Ni2 Ta3 (I4/mmm)
functional: r2SCAN meta-GGA
density ρ: 14.56 g cm⁻³
⟨dNN⟩: 2.640 Å
a-axis lattice constant: 3.153 Å
c: 15.14 Å
average distance from the Ni site to its 14 nearest neighbors: 2.792 Å

C6H16ClN (P31c), at 1.5 gigapascals
functional: r2SCAN+D3(BJ)
remark: without LO-TO splitting
highest phonon wavenumber at q = 0 (without LO–TO splitting): 3154 1/cm

Pt1 Ru1 Ta2 (Cmmm), ε = +1.6% along [001], all other strain components zero
functional: MACE-MPA-0 (machine-learned potential)
remark: doubtful
total energy per atom referenced to zero strain: 4.021 meV per atom
σ (uniaxial, tension positive): 4.927 GPa

In1 N1 (R3m)
functional: DFT (PBEsol)
mean atomic volume: 15.5 Å³/atom
lab value: In1 N1 (P63mc): volume = 15.39 Å³/atom (diffraction)

C6H4S4 (P21/c), at 3 gigapascals
functional: HISS
effective mass of electrons: 1.04 m0

K2 Li4 O6 U1 (P-3m1)
functional: PBEsol+U+D3(BJ)
mean atomic volume: 12.9 Å³/atom
lab value: volume = 13.64 Å³/atom (diffraction)

Fe1 Ni4 Pt1 (Cmmm)
functional: r2SCAN meta-GGA
net magnetization: 1.09 μ_B/atom

zinc-blende ZnPo
functional: r2SCAN+SOC
mean atomic volume: 32.1 Å³/atom
lab value: volume = 31.39 Å³/atom (diffraction)